Calculated properties

* tetragonal Ge1 Ni1 Pd1 in P4/nmm, uniaxial strain ε = -0.5% along [001]: DFT-PBEsol phonon-limited resistivity at 300 K 11.6 μΩ cm
* monoclinic Ge5 S1 Se1 Te3 in Cm, (001)-plane biaxial strain: -2%: HISS+SOC calculated band gap 0.68 eV
* hexagonal N3 Nb1 V1 Zr1 in P6322: DFT-PBEsol transverse speed of sound in a polycrystal 4.725 km/s, elastic Debye temperature 715.4 K
* rock-salt AlAs: r2SCAN+D3(BJ) volume 17.9 Å³ per atom; vs measured: AlAs (F-43m): volume 22.67 Å³/atom (diffraction)
* AlGaSSe2 in R3m: rVV10 (remark: without LO-TO splitting) highest zone-center phonon 379 cm⁻¹
* orthorhombic Ba1 Cl2 O4 Sb2 Sr1 in Amm2: DFT-PBEsol volume 19.4 Å³ per atom
* Na2Pd3O4 in Immm, +2% uniaxial strain along [001]: hybrid DFT (HSE06) calculated smallest direct gap 1.951 eV, energy relative to the unstrained cell 1.504 meV/atom, uniaxial stress, positive in tension 1.906 GPa
* rhombohedral As1 Ga4 N1 P2 in R3m, P = 6 GPa: CHGNet 0.3.0 (machine-learned potential) volume 17.8 Å³ per atom